First-principles data

Task: estimate the HSE06 result for monoclinic Cu₂MgIn₂S₅ in Cm, #8.
Answer: theoretical direct band gap 1.30 eV, crystallographic density Dx 4.12 g/cm³ and decomposition energy (negative if stable) 19 meV per atom

Q: What does HSE06+D3 give for GeSiSe3 in P21/c?
A: The theoretical direct band gap is 2.21 eV, the theoretical band gap in the presence of spin-orbit coupling is 2.13 eV, the crystallographic density Dx is 4.43 g/cm³ and the decomposition energy (negative if stable) is 40 meV per atom.

Task: estimate the HSE06 result for tetragonal BaPr₂PdO₅ in P4/mbm, #127 (remark: 4f levels left out).
Answer: theoretical direct band gap 4.18 eV

Task: estimate the HSE06 result for triclinic Sr₃ZrSn₁₂O₁₆ in P1, #1.
Answer: theoretical direct band gap 0.81 eV

Task: estimate the HSE06 result for orthorhombic Y₃AlO₆ in Cmc2₁, #36.
Answer: theoretical direct band gap 6.24 eV

Task: estimate the HSE06 result for tetragonal Sr₂GaSbO₆ in I4/m, #87.
Answer: theoretical direct band gap 3.34 eV

Q: What does r²SCAN+rVV10 give for La4CuO7 in C2/m?
A: The theoretical direct band gap is 1.16 eV.

Task: estimate the r²SCAN+rVV10 result for Sb2Se2S in Pnma.
Answer: theoretical direct band gap 1.34 eV
In the lab, Sb2Se2S (alloy, Pnma) shows a band gap of 1.25 eV (nanostructure, optical absorption).

Q: What does HSE06 give for tetragonal CuCdF₄ in I4/mcm, #140?
A: The theoretical direct band gap is 5.49 eV.

Task: estimate the HSE06 result for tetragonal TlInTe₂.
Answer: theoretical direct band gap 1.21 eV and theoretical band gap in the presence of spin-orbit coupling 0.98 eV
Experimentally, it has a band gap of 0.86 eV (indirect).

Task: estimate the HSE06 result for Ga2Se5 in C2/m.
Answer: theoretical direct band gap 2.25 eV

Task: estimate the r²SCANh result for HfMoSb4 in Cm.
Answer: theoretical direct band gap 0.08 eV, crystallographic density Dx 9.21 g/cm³ and decomposition energy (negative if stable) -8 meV per atom

Q: What does HSE06 give for monoclinic Ca₃Al₂P₄ in C2/c, #15?
A: The theoretical direct band gap is 1.92 eV.

Task: estimate the HSE06 result for tetragonal Nd₃Si₆N₁₁ in P4bm, #100 (remark: 4f levels left out).
Answer: theoretical direct band gap 4.15 eV and theoretical band gap in the presence of spin-orbit coupling 4.14 eV

Q: What does HSE06 give for cubic Gd₂Sn₂O₇ in Fd3̄m, #227?
A: The theoretical direct band gap is 4.53 eV and the theoretical band gap in the presence of spin-orbit coupling is 4.52 eV.
As measured, Gd2Sn2O7 (Fd-3m) has a band gap of 4.9 eV (experimental value quoted from Pei et al.).

Q: What does HSE06 give for La5V3O7S6 in Pmmn?
A: The theoretical direct band gap is 0.38 eV.

Q: What does HSE06 give for monoclinic HfTeO₅ in Cc, #9?
A: The theoretical direct band gap is 3.10 eV.

Task: estimate the HSE06 result for PbS3 in P21/m.
Answer: theoretical direct band gap 0.53 eV and theoretical band gap in the presence of spin-orbit coupling 0.43 eV

Q: What does HSE06 give for pyrite-type MgTe₂ in Pa3̄, #205?
A: The theoretical direct band gap is 1.84 eV and the theoretical band gap in the presence of spin-orbit coupling is 1.73 eV.

Task: estimate the HSE06 result for AgHg2InSe4 in Cm.
Answer: theoretical direct band gap 0.20 eV and theoretical band gap in the presence of spin-orbit coupling 0.18 eV

Q: What does HSE06 give for hexagonal Ga(IO₃)₃ in P6₃, #173?
A: The theoretical direct band gap is 4.93 eV.
In the lab, it shows an optical gap of 3.94 eV (at an unstated temperature, by optical measurement).

Q: What does HSE06 give for rock-salt PbTe in Fm3̄m, #225?
A: The theoretical direct band gap is 1.12 eV and the theoretical band gap in the presence of spin-orbit coupling is 0.16 eV.
In experiments on it, the smallest direct gap is 0.32 eV (rocksalt, 300 K) and the band gap is 0.31 eV (rock salt, 300 K).

Q: What does HSE06 give for Cs2HfF6 in P-3m1?
A: The theoretical direct band gap is 9.58 eV.

Task: estimate the HSE06 result for Zn2SnSiN4 in Pmn21.
Answer: theoretical direct band gap 2.56 eV

Task: estimate the HSE06 result for wurtzite MgSe in P63mc.
Answer: theoretical direct band gap 3.60 eV, theoretical band gap in the presence of spin-orbit coupling 3.49 eV, crystallographic density Dx 3.25 g/cm³ and decomposition energy (negative if stable) -698 meV per atom
In the lab, MgSe (phase not stated) shows a density of 4.21 g/cm³. In the lab, MgSe (zinc blende, F-43m) shows a band gap of 4.05 eV (300 K).

Task: estimate the HSE06 result for cubic MgPo in F4̄3m, #216.
Answer: theoretical direct band gap 1.89 eV and theoretical band gap in the presence of spin-orbit coupling 1.08 eV

Q: What does HSE06 give for NbSb3O8 in P1?
A: The theoretical direct band gap is 3.25 eV, the theoretical band gap in the presence of spin-orbit coupling is 3.24 eV, the crystallographic density Dx is 6.07 g/cm³ and the decomposition energy (negative if stable) is 3 meV per atom.

Task: estimate the HSE06 result for orthorhombic Sr₅Sb₂O₂ in Ima2, #46.
Answer: theoretical direct band gap 2.04 eV

Task: estimate the HSE06 result for monoclinic Sr₅Si₂N₆ in C2/c, #15.
Answer: theoretical direct band gap 2.67 eV, theoretical band gap in the presence of spin-orbit coupling 2.52 eV, crystallographic density Dx 4.48 g/cm³ and decomposition energy (negative if stable) -63 meV per atom

Task: estimate the HSE06 result for Ca2TaMoO6 in P21/c.
Answer: theoretical direct band gap 2.45 eV, crystallographic density Dx 6.19 g/cm³ and decomposition energy (negative if stable) 13 meV per atom

Q: What does HSE06 give for rhombohedral As₂Te₂Se in R3̄m, #166?
A: The theoretical direct band gap is 0.75 eV and the theoretical band gap in the presence of spin-orbit coupling is 0.50 eV.
Experiment gives As2Te2Se (amorphous) an optical gap of 1.2 eV (absorption gap extrapolated to 0 K).

Task: estimate the HSE06 result for monoclinic Tl₂MoO₄ in C2, #5.
Answer: theoretical direct band gap 4.30 eV